| crystal | symmetry | case | theory | atomic volume [Å³/atom] | experiment |
|---|---|---|---|---|---|
| B2 cobalt monoaluminide | - | - | PW91 | 11.6 | - |
| orthorhombic Ba1 Cu3 O4 | Cmmm | - | PET-OMat-S (machine-learned potential) | 15.5 | volume 14.80 Å³/atom (diffraction) |
| tetragonal Ba2 Cu3 O8 Y1 | P4/mmm | +2% (001) biaxial strain | r²SCAN | 12.7 | - |
| zinc-blende ZnS | F-43m | -0.5% uniaxial deformation along [110] | r²SCAN+D3(BJ) | 19.1 | unstrained ZnS (F-43m): volume 19.84 Å³/atom (diffraction) |
| InP2N3 | P6/mmm | - | rev-vdW-DF2 | 13.1 | - |
| trigonal Ge1 Sn3 | P3m1 | - | GFN1-xTB (tight binding) | 31.2 | - |
| hexagonal C6 Nb5 | P6_3/mcm | - | MACE-MPA-0 (machine-learned potential) | 12.1 | - |
| orthorhombic Co1 Mn2 Ni1 | Pmmm | -0.5% (001) biaxial strain | PET-OMat-S (machine-learned potential) | 10.5 | - |
| SiSn | Pm-3m | - | GFN1-xTB (tight binding) | 17.2 | - |
| SiGe | Imm2 | - | GFN1-xTB (tight binding) | 23.1 | - |
| rhombohedral Hg1 S1 Te1 Zn1 | R3m | - | Stillinger-Weber (force field) | 26.6 | - |
| orthorhombic N3 Nb2 Zr1 | Immm | - | PBE | 11.2 | - |